[r²SCAN+rVV10] SiI2Br (C2/m): volume = 38.8 Å³/atom
[r²SCAN] Ca₂Pt₂Al₃ (C2/m): volume = 20.2 Å³/atom
[r²SCAN+rVV10] Cs₂MnPo₂ (Ibam): volume = 45.6 Å³/atom
[r²SCAN] NaV₃O₆(SO₄)₂ (R32): volume = 12.3 Å³/atom
[r²SCAN] W2Ni21B6 (Fm-3m): volume = 9.7 Å³/atom
[r²SCAN] ScMg4In5 (P4/mmm): volume = 22.6 Å³/atom
[r²SCAN] LiAlOS (Pmc2₁): volume = 15.1 Å³/atom
[r²SCAN] Ti₂Nb₃Mo₄ (P3̄m1): volume = 16.4 Å³/atom
[r²SCAN] YPd6As4 (P-6m2): volume = 16.9 Å³/atom
[r²SCAN+rVV10] GaPSe2S2 (C2): volume = 24.0 Å³/atom
[r²SCAN] BaPd₃Al₂ (P6/mmm): volume = 19.3 Å³/atom
[r²SCAN+U] Na₂Mn₂PdO₆ (C2/m): volume = 11.8 Å³/atom
[r²SCAN] ScZrS₃ (P2₁/m): volume = 21.4 Å³/atom
[r²SCAN] SrAg₄In (F4̄3m): volume = 21.4 Å³/atom
[r²SCAN] BaLa₂GeN₄ (Cmcm): volume = 17.8 Å³/atom
[r²SCAN] NiAs-type magnesium selenide (P6₃/mmc): volume = 20.6 Å³/atom
[r²SCAN] TbRu3B2 (P6/mmm): volume = 13.1 Å³/atom [lab value: volume = 13.12 Å³/atom (diffraction)]
[r²SCAN] CuNiTe (F4̄3m): volume = 16.5 Å³/atom
[r²SCAN] CuZn5 (Amm2): volume = 13.4 Å³/atom
[r²SCAN] SrAg₆Sn₆ (Immm): volume = 22.6 Å³/atom
[r²SCAN] NaLi₃Ce₂Se₆ (C2/m): volume = 23.8 Å³/atom
[r²SCAN] TaNi5 (Cmmm): volume = 11.5 Å³/atom
[r²SCAN] KTmS₂ (R3̄m): volume = 25.0 Å³/atom [lab value: volume = 24.92 Å³/atom (293 K, diffraction)]
[r²SCAN] Zr3V3N (Fd-3m): volume = 16.1 Å³/atom
[r²SCAN] Sr5Al2Sn5 (C2/m): volume = 32.3 Å³/atom
[r²SCAN] Sc₂Ni₃Zn (P6₃/mmc): volume = 14.1 Å³/atom
[r²SCAN+rVV10] Nb₃SI₃Br₄ (P3m1): volume = 27.9 Å³/atom
[r²SCAN+U+rVV10] Rb₃LiCr₂Br₉ (P3̄m1): volume = 28.5 Å³/atom
[r²SCAN] La₂CuZn₇ (P4̄m2): volume = 19.0 Å³/atom
[r²SCAN] Y12Co6Pd (Im-3): volume = 23.5 Å³/atom
[r²SCAN+rVV10] Y₄BeI₅ (C2/m): volume = 32.4 Å³/atom
[r²SCAN] ruthenium diselenide (Pa3̄): volume = 17.7 Å³/atom [lab value: volume = 17.42 Å³/atom (diffraction)]